Computed values

ZnSnN2 (space group R3m) / SevenNet-l3i5 (machine-learned potential) / V/N 14.1 Å^3/atom
alpha-sodium disulfide (space group P-62m) / SevenNet-l3i5 (machine-learned potential) / formation energy -0.85 eV per atom [observed: formation enthalpy -94.9 kcal/mol for Na2S2 (298 K)]
SrZn2Ge2 (space group I4/mmm), +1% biaxial strain in the (001) plane / r2SCAN / V/N 20.5 Å^3/atom
ordered WS1.75Se0.25 (space group P3m1) / PBE / calculated bandgap 0.75 eV
1T-HfSe2 (space group P-3m1), -1% biaxial strain in the (0001) plane / CHGNet 0.3.0+D3(BJ) (machine-learned potential) / wavenumber of the lowest-lying optical phonon at the Brillouin zone centre (negative if imaginary) 95.97 cm⁻¹
IrAgCuAl9 (space group P4mm), +1.5% biaxial strain in the (001) plane / PBEsol / lattice constant a 3.990 Å / unit-cell parameter c 11.61 Å / density ρ 5.449 g cm⁻³ / avg. NN distance r_NN 2.742 Å / smallest first-neighbour distance of silver 2.822 Å / maximum first-shell Ag–neighbour separation r_max 2.895 Å
TiTaO4 (space group Pmn21), +2% biaxial strain in the (100) plane, other dimensions held / LAK / N(E) within ~0.4 eV of E_F 0.418 states/eV per atom / spin polarization near the Fermi level 59.05 % / highest spin moment of any atom 0.583 μB
ordered Mg0.5Zn0.5Se (space group R3m), +0.75% biaxial strain in the (0001) plane / HSE06@PBE / calculated bandgap 2.71 eV
WZ aluminum arsenide, -2% biaxial strain in the (10-10) plane / PBEsol / V/N 22.4 Å^3/atom [observed: unstrained AlAs (F-43m): volume 22.67 Å³/atom (diffraction)]
ordered Mg0.5Cd0.5GaAlO4 (space group Imm2), +2% uniaxial strain along [100], other dimensions held / HSE06@PBE / calculated E_g^dir 4.338 eV
Mn3AlGe (space group Pm-3m), at 10 GPa / PBE / V/N 16.4 Å^3/atom
Sr2TiPbO6 (space group I4/m) / SevenNet-l3i5+D3(BJ) (machine-learned potential) / V/N 13.4 Å^3/atom
KYZr2O6 (space group P4/mmm) / PBE / directionally averaged hole effective mass (harmonic mean) 1.637 mₑ
ordered BaZr0.5Ti0.5O3 (space group P4/mmm), -1.5% uniaxial strain along [110] / MACE-MPA-0 (machine-learned potential) / E(ε) − E(0) 2.380 meV/atom / uniaxial stress (tension positive) -3.575 GPa
BiRuO3 (space group R3c), +3% biaxial strain in the (0001) plane, other dimensions held / PBE / N(E) within ~0.2 eV of E_F 0.757 states/eV per atom / E(ε) − E(0) 27.97 meV/atom / half-trace of the in-plane stress tensor (compression negative) 11.61 GPa
Si3Sn (space group P-4m2) / r2SCAN / calculated E_g^dir 0.687 eV